Compound & Space group & Case & Method & Remark & V/N [Å^3/atom] & measured \\
\hline
Fe-Co-Pd compound FeCoPd & P3m1, No. 156 & - & MACE-MPA-0 (machine-learned potential) & - & 13.1 & - \\
tungsten titanium oxide WTiO$_4$ & Cmmm, No. 65 & - & MACE-MPA-0 (machine-learned potential) & doubtful: it relaxed to a cell whose proportions differ from the given one's by over 8% & 11.6 & - \\
antifluorite potassium sulfide & - & - & PBE & - & 34.6 & volume 33.65 Å³/atom (diffraction) \\
In4GaAlN6 & P3m1 & - & PBEsol & - & 13.9 & - \\
tantalum niobium tungsten carbide TaNb$_2$WC$_4$ & Pmm2, No. 25 & - & MACE-MPA-0 (machine-learned potential) & - & 11.3 & - \\
CsCl-type RuTi & - & - & PBE & - & 14.6 & volume 14.42 Å³/atom (diffraction) \\
platinum cobalt silicide PtCoSi$_2$ & Pmc2$_1$, No. 26 & - & PET-OMat-S (machine-learned potential) & - & 13.5 & - \\
rock-salt sodium bromide & - & at 3 GPa & r²SCAN & - & 23.5 & NaBr (Fm-3m) at ambient pressure: volume 26.65 Å³/atom (305 K, diffraction) \\
Ru-Fe compound RuFe & Cmmm, No. 65 & at 8 GPa & PET-OMat-S (machine-learned potential) & - & 12.7 & - \\
HfTaMoC3 & C2/c & - & optB88-vdW & - & 11.4 & - \\
Sn (tin) & Pmmn, No. 59 & - & PBE & - & 27.8 & Sn (I41/amd): volume 27.05 Å³/atom (diffraction) \\
hexagonal GdH$_3$O$_3$ & - & -0.5% (0001) biaxial strain & PBE & - & 9.2 & unstrained GdH3O3 (P63/m): volume 9.00 Å³/atom (diffraction) \\